Calculated properties

MgCd2Hg2Te5 in R3m by LC-ωPBE (remark: doubtful: differences from other cells or methods may come from unequal k-meshes, smearings or other settings) → calculated band gap 6.8 eV
BaAu3Si in Pm-3m by r2SCAN+D4 → calculated band gap 0.0 eV
InGa2BAsP3 in Cm by HSE06 → calculated band gap 0.9 eV
Sb2AsBi9 in P1 by rev-vdW-DF2 → calculated band gap 0.0 eV
SiP in R3m by M06-SX → calculated band gap 0.8 eV; vs measured: SiP (Cmc21): band gap 1.71 eV
BaSi6N8O in Imm2, at 3 GPa by B3LYP → calculated band gap 6.1 eV
Mo6AlSi in Pm-3 by HSE06 → calculated band gap 0.0 eV
Mg3CdSTe3 in R3m, at the lattice parameters of Mg3ZnSTe3 by r2SCAN → calculated band gap 2.3 eV